Computed values

vdW-DF2 predicts that cubic Laves phase CaAl2 has an elastic stiffness coefficient c33 of 98.6 GPa, an elastic stiffness coefficient c44 of 33.7 GPa and an elastic stiffness coefficient c66 of 33.7 GPa. r2SCAN-L gives Pd2Al (space group Pnma) an a-axis length of 5.475 angstrom, a cell length b of 4.083 angstrom and a lattice constant c of 7.840 angstrom. HSE06 predicts that VCl3 (space group R-3, #148) has a site-resolved spin magnetic moment of V of 1.75 Bohr magnetons. Measurements on Bi2O3 (P21/c) find a volume of 16.47 Å³/atom (diffraction). BEEF-vdW gives α-Bi2O3 (space group P21/c) an atomic volume of 18 Å3/atom. Experimentally, InI (Cmcm) has a volume of 37.20 Å³/atom (diffraction). optB86b-vdW predicts that InI (space group Cmcm, #63) has an atomic volume of 36 Å3/atom. Experiment gives TiO2 (P42/mnm) a formation enthalpy of -218 kcal/mol (rutile, 298 K). HSE06+D3 gives rutile (TiO2) a heat of formation of -3.2 eV atom⁻¹. When NaCl (Fm-3m) is measured, the C44 is 12.6 GPa (single crystal, 298 K, adiabatic) and the C66 is 12.8 GPa (single crystal). vdW-DF2 predicts that NaCl has an elastic stiffness coefficient c33 of 55.3 GPa, an elastic stiffness coefficient c44 of 13.2 GPa and an elastic stiffness coefficient c66 of 13.2 GPa. Experiment gives RhSn2 (I4/mcm) a = 6.41, c = 5.65 Å (CuAl2 type (C16)). HSEsol predicts that RhSn2 (space group I4/mcm, #140) has an a-axis length of 6.388 angstrom and a lattice constant c of 5.556 angstrom. HSEsol predicts that inverse spinel NiFe2O4 (space group Imma, #74) (remark: the highest of several in any direction) has a LO phonon frequency at Γ of 727 1/cm. As measured, LaInO3 (Pnma) has a = 5.722 Å (orthorhombic perovskite, a, setting, on the paper's own axes). rev-vdW-DF2 predicts that orthorhombic LaInO3 (space group Pnma, #62) has an a-axis length of 5.980 angstrom, a cell length b of 8.263 angstrom and a lattice constant c of 5.736 angstrom. In the lab, Pd3Si (Pnma) shows a formation enthalpy of -253 kJ/mol (298 K). MACE-MPA-0 (a learned potential that was trained on PBE), at its own relaxed structure and not DFT's gives Pd3Si (space group Pnma) a heat of formation of -0.6 eV atom⁻¹. HSE06 predicts that Sb5O7I (space group P2_1/c, #14) has a heat of formation of -1.2 eV atom⁻¹.